{"compound": "In-Sn-Cu compound InSnCu2", "space_group": "No. 164", "system": "P-3m1 atomic arrangement with 75% mixed pairs", "method": "HSE", "remark": "doubtful: it includes the strain energy of another functional's geometry", "enthalpy of formation [eV atom⁻¹]": -0.01}
{"compound": "magnesium mercury sulfide (Mg3Hg2S5)", "space_group": "No. 119", "method": "HSE", "remark": "doubtful: it includes the strain energy of another functional's geometry", "enthalpy of formation [eV atom⁻¹]": -1.01}
{"compound": "Ag-Al-Ga compound Ag4AlGa", "space_group": "No. 26", "method": "HSE", "enthalpy of formation [eV atom⁻¹]": -0.04}
{"compound": "SnSiO3", "space_group": "No. 160", "method": "HSE", "enthalpy of formation [eV atom⁻¹]": -1.76}
{"compound": "InAl4P4N", "space_group": "No. 44", "method": "SOGGA11", "enthalpy of formation [eV atom⁻¹]": -0.58}
{"compound": "In3AlAs2Sb2", "space_group": "No. 115", "method": "BEEF-vdW", "enthalpy of formation [eV atom⁻¹]": -0.18}
{"compound": "HfPd3", "space_group": "Pm-3m", "expt.": "HfPd3 (P63/mmc): formation enthalpy = -354 kJ/mol, or -0.917 eV per atom", "method": "MACE-MPA-0 (machine-learned potential)", "enthalpy of formation [eV atom⁻¹]": -0.87}
{"compound": "Pb4Hg4S7Se", "space_group": "No. 156", "method": "MACE-MPA-0 (machine-learned potential)", "enthalpy of formation [eV atom⁻¹]": -0.25}
{"compound": "cesium zinc aluminum phosphide (CsZnAlP2)", "space_group": "No. 12", "method": "GGA-PBEsol", "enthalpy of formation [eV atom⁻¹]": -0.49}
{"compound": "potassium mercury fluoride (KHgF3)", "space_group": "No. 221", "method": "HSE", "enthalpy of formation [eV atom⁻¹]": -2.02}
{"compound": "Ti-Au-Cd compound Ti2Au4Cd3", "space_group": "No. 164", "method": "DFT-LDA", "remark": "doubtful: it includes the strain energy of another functional's geometry", "enthalpy of formation [eV atom⁻¹]": -0.26}
{"compound": "InGa3Al4As8", "space_group": "C2", "method": "revTPSS", "remark": "doubtful: it includes the strain energy of another functional's geometry", "enthalpy of formation [eV atom⁻¹]": -0.35}
{"compound": "MnWS2Se2", "space_group": "P-3m1", "method": "PET-OMat-S (machine-learned potential)", "remark": "doubtful: it includes the strain energy of another functional's geometry", "enthalpy of formation [eV atom⁻¹]": -0.45}
{"compound": "Rh-Cu compound RhCu5", "space_group": "No. 155", "method": "RPA@r2SCAN", "enthalpy of formation [eV atom⁻¹]": 0.01}
{"compound": "U-Pd-Al compound UPd5Al2", "space_group": "No. 139", "method": "HSE", "remark": "doubtful: it includes the strain energy of another functional's geometry", "enthalpy of formation [eV atom⁻¹]": -1.05}
{"compound": "lutetium indium nitride (Lu3InN2)", "space_group": "No. 194", "method": "r²SCAN", "enthalpy of formation [eV atom⁻¹]": -1.55}
{"compound": "Ca3Ga3Si2SbO14", "space_group": "No. 150", "method": "MACE-MPA-0+D3(BJ) (machine-learned potential)", "enthalpy of formation [eV atom⁻¹]": -2.70}
{"compound": "Ag5Cu", "space_group": "P4/mmm", "method": "HSE", "remark": "doubtful: it includes the strain energy of another functional's geometry", "enthalpy of formation [eV atom⁻¹]": 0.05}
{"compound": "Cd2SiO4", "space_group": "No. 139", "method": "r²SCAN", "enthalpy of formation [eV atom⁻¹]": -1.84}
{"compound": "W-Co-Ni compound W2Co2Ni3", "space_group": "No. 65", "method": "SevenNet-0 (machine-learned potential)", "enthalpy of formation [eV atom⁻¹]": 0.05}
{"compound": "NaScTe2", "space_group": "P63/mmc", "method": "GGA-PBEsol", "enthalpy of formation [eV atom⁻¹]": -1.16}
{"compound": "Ge2PbSe2Te2", "space_group": "No. 12", "method": "mBEEF", "remark": "doubtful: it includes the strain energy of another functional's geometry", "enthalpy of formation [eV atom⁻¹]": 0.01}
{"compound": "Hf-Zn-Ga compound HfZnGa", "space_group": "No. 194", "method": "HSE", "remark": "doubtful: it includes the strain energy of another functional's geometry", "enthalpy of formation [eV atom⁻¹]": -0.42}
{"compound": "VMnFeMg", "space_group": "P-43m", "method": "r2SCAN+rVV10", "remark": "doubtful", "enthalpy of formation [eV atom⁻¹]": 0.04}
{"compound": "Hf3Ti3Ru4Ir2", "space_group": "P4/mmm", "method": "r2SCAN+rVV10", "enthalpy of formation [eV atom⁻¹]": -0.84}
{"compound": "C12H12Cl12", "space_group": "No. 2", "method": "DFT-LDA", "remark": "doubtful: it includes the strain energy of another functional's geometry", "enthalpy of formation [eV atom⁻¹]": -0.26}
{"compound": "Co-Pd-Ni compound Co3PdNi4", "space_group": "No. 8", "method": "HSE", "remark": "doubtful: it includes the strain energy of another functional's geometry", "enthalpy of formation [eV atom⁻¹]": -0.09}
{"compound": "tantalum niobium cobalt silicide (TaNb3Co2Si4)", "space_group": "No. 5", "method": "optB86b-vdW", "enthalpy of formation [eV atom⁻¹]": -0.67}
{"compound": "MgZn3Se3Te", "space_group": "No. 44", "method": "HSE", "enthalpy of formation [eV atom⁻¹]": -0.90}
{"compound": "InB3PBi3", "space_group": "No. 25", "method": "HSE", "remark": "doubtful: it includes the strain energy of another functional's geometry", "enthalpy of formation [eV atom⁻¹]": 0.56}
{"compound": "Cd4Hg3S6Se", "space_group": "No. 160", "method": "PET-OMat-S+D3(BJ) (machine-learned potential)", "enthalpy of formation [eV atom⁻¹]": -0.45}
{"compound": "potassium magnesium bismuth iodide (KMgBiI6)", "space_group": "No. 149", "method": "r2SCAN+rVV10", "enthalpy of formation [eV atom⁻¹]": -1.25}